First-principles data

Ru3Sn2Si (Cmmm)
functional: r²SCAN
formation enthalpy: -0.16 eV/atom

Cs₂SICl₃Br₂ (Fmm2, #42)
functional: r²SCAN
formation enthalpy: -1.11 eV/atom

ZrSi (Pm3̄m, #221)
functional: GGA-PBEsol
formation enthalpy: -0.43 eV/atom
observed: ZrSi (phase not stated): formation enthalpy -35.4 kcal/mol (298 K)

Hf2Ti2SSe7 (P3m1)
functional: r2SCAN+D3(BJ)
formation enthalpy: -1.45 eV/atom

AlSb3S2Se4 (Cm)
functional: PET-MAD-S 1.6 (machine-learned potential)
formation enthalpy: -0.38 eV/atom

ordered Rb₀.₅K₀.₅Cl (Fm3̄m, #225)
functional: SOGGA
formation enthalpy: -1.89 eV/atom

tetragonal YOF (P4/nmm)
functional: GGA-PBEsol
formation enthalpy: -3.93 eV/atom
observed: YOF (R-3m): formation enthalpy -1235 kJ/mol (powder, 298 K, oxide melt drop solution calorimetry)

Cd₅HgTe₆ (P31m, #157)
functional: mBEEF
remark: doubtful: it includes the strain energy of another functional's geometry
formation enthalpy: -0.50 eV/atom

CsLiPdH₂ (I4mm, #107)
functional: PET-MAD-S 1.6 (machine-learned potential)
formation enthalpy: -0.21 eV/atom

Cs3KPt2H4 (P-4m2)
functional: PET-OMAD-S (machine-learned potential)
formation enthalpy: -0.31 eV/atom

AgAsO₃ (C2/m, #12)
functional: r2SCAN+D4
formation enthalpy: -1.02 eV/atom

ZrTi₂Te₆ (P3̄1m, #162)
functional: r2SCAN+rVV10
formation enthalpy: -0.90 eV/atom

CuTlI4 (I-4)
functional: N12
remark: doubtful: it relaxed to a cell whose proportions differ from the given one's by over 8%
formation enthalpy: -0.28 eV/atom

In₂Al₃As₃P₂ (R3m, #160)
functional: GGA-PBEsol
formation enthalpy: -0.36 eV/atom

Ba₂MgF₆ (I4/mmm, #139)
functional: PET-MAD-S 1.6+D3(BJ) (machine-learned potential)
formation enthalpy: -4.15 eV/atom

Mg3CdSTe3 (R3m)
functional: AM05
remark: doubtful: it includes the strain energy of another functional's geometry
formation enthalpy: -0.79 eV/atom

Cs2TlCl5 (I4mm)
functional: AM05
formation enthalpy: -1.36 eV/atom

Mg₆LaSc (P4/mmm, #123)
functional: r²SCAN
formation enthalpy: -0.08 eV/atom

RhPt₂Sn₂ (P3̄m1, #164)
functional: GGA-PBEsol
formation enthalpy: -0.33 eV/atom

HfZrSi (P4/nmm, #129)
functional: GGA-PBEsol
formation enthalpy: -0.66 eV/atom

Tl₄IrO₄ (C2/m, #12)
functional: GGA-PBEsol
formation enthalpy: -0.58 eV/atom

Sr2SiO4 (Fddd)
functional: LDA
remark: doubtful: it includes the strain energy of another functional's geometry
formation enthalpy: -3.36 eV/atom
observed: Sr2SiO4 (phase not stated): formation enthalpy -2302.9 kJ/mol (298 K)

LaLuS₂ (P4/mmm, #123)
functional: rev-vdW-DF2
formation enthalpy: -2.07 eV/atom

CuBO₂ (I4̄2d, #122)
functional: r²SCAN
remark: doubtful: it includes the strain energy of another functional's geometry
formation enthalpy: -1.63 eV/atom

Sr₂Mg₃O₅ (Immm, #71)
functional: LDA
remark: doubtful: it includes the strain energy of another functional's geometry
formation enthalpy: -2.96 eV/atom

RaIn2Br6 (R3)
functional: rev-vdW-DF2
remark: doubtful: it includes the strain energy of another functional's geometry
formation enthalpy: -1.38 eV/atom

Ni₇Al (I4/mmm, #139)
functional: BLYP
remark: doubtful: it includes the strain energy of another functional's geometry
formation enthalpy: -0.17 eV/atom

MgAgSn (P63/mmc)
functional: MACE-MPA-0 (machine-learned potential)
formation enthalpy: -0.10 eV/atom

BaSiCl₄F₂ (I4/mmm, #139)
functional: MS-PBEl
formation enthalpy: -2.13 eV/atom

Sc₄As₃Se (Cmmm, #65)
functional: r²SCAN
formation enthalpy: -1.72 eV/atom

CdZnAl₃InO₈ (Cm, #8)
functional: SevenNet-l3i5 (machine-learned potential)
formation enthalpy: -2.12 eV/atom

NbW₃ (Fm3̄m, #225)
functional: GGA-PBEsol
formation enthalpy: -0.07 eV/atom